Lattice constant c, by material and method

GdOs2 (P63/mmc): measured: 8.838 Å | calculated: PBEsol 8.866 Å
Bi3(TeO6)(BO3) (P63): measured: 5.898 Å (293 K, diffraction) | calculated: vdW-DF3-opt2 5.797 Å; PBE0 5.902 Å; LDA 5.711 Å; r²SCAN 5.865 Å; PBE+D3 5.801 Å; PBE 5.877 Å; HSE06 5.886 Å; LAK 5.95 Å
YOBr (P4/nmm): measured: 8.241 Å; 8.255 Å (tetragonal, PbFCl type, single crystal) | calculated: HSE06+D3 8.54 Å; PBEsol 8.383 Å; r²SCAN 8.584 Å
Zr2Ir (I4/mcm): measured: 5.62 Å (C16); 5.673 Å | calculated: PBEsol 5.65 Å; r²SCAN 5.786 Å
alpha-TiCl3 (R-3): measured: 17.5 Å (α, BiI3 type); 17.617 Å (α, 298 K); 17.52 Å (α) | calculated: PBE+D3(BJ) 17.52 Å; rev-vdW-DF2 17.43 Å; r2SCAN+D3(BJ) 17.45 Å; r2SCAN+rVV10 17.43 Å
TbTlSe2 (R-3m): measured: 23.13 Å (α-NaFeO2 type) | calculated: PBEsol 22.73 Å
LaNi2Si (R-3m): measured: 15.066 Å (SrCu2Ga type, rhombohedral, single crystal, 300 K, hexagonal setting, single-crystal XRD) | calculated: r²SCAN 15.1 Å; PBEsol 14.87 Å
EuCu2Si2 (I4/mmm): measured: 9.918 Å (ThCr2Si2 type, powder, 300 K, X-ray diffraction) | calculated: PBEsol 9.828 Å
ErNi4As2 (P42/mnm): measured: 3.757 Å (diffraction) | calculated: PBE 3.775 Å
Be (P63/mmc): measured: 3.583 Å (hcp, 291 K); 3.61 Å (α, hcp (A3)); 3.59 Å (hcp, 298 K); 3.584 Å (hcp) | calculated: PBEsol 3.557 Å; PBE 3.564 Å; MS2 3.547 Å; HSE06 3.548 Å; revPBE+D3 3.447 Å; r²SCAN 3.565 Å; OFR2 3.572 Å; PBE0 3.548 Å
Pt2CdZn (P4/mmm): measured: 7.24 Å (diffraction) | calculated: PBE 7.376 Å; r²SCAN 7.275 Å; PBEsol 7.244 Å
LaSbTe (P4/nmm): measured: 9.566 Å (single crystal, 273 K, single-crystal X-ray diffraction) | calculated: PBEsol 9.477 Å; r²SCAN 9.742 Å; PBE 9.643 Å
Nb2SC MAX phase: measured: 11.569 Å (293 K, powder XRD); 11.547 Å (300 K, powder XRD); 11.49 Å (293 K, powder XRD) | calculated: r²SCAN 11.54 Å; PBEsol 11.56 Å
4H-Ag (P63/mmc): measured: 10 Å (diffraction); 10.11 Å (4H) | calculated: r²SCAN 9.483 Å; PBEsol 9.341 Å; PBE 9.669 Å; LDA 9.248 Å
Eu2MnSi2O7 (P-421m): measured: 5.163 Å (293 K, diffraction) | calculated: PBE+U 5.228 Å
α-AlF3 (R-3c): measured: 12.48 Å (D0_14); 12.448 Å (VF3 type); 12.446 Å (diffraction); 12.448 Å (diffraction) | calculated: HSE06 12.48 Å; r²SCAN 12.48 Å; PBE 12.61 Å; PBEsol 12.52 Å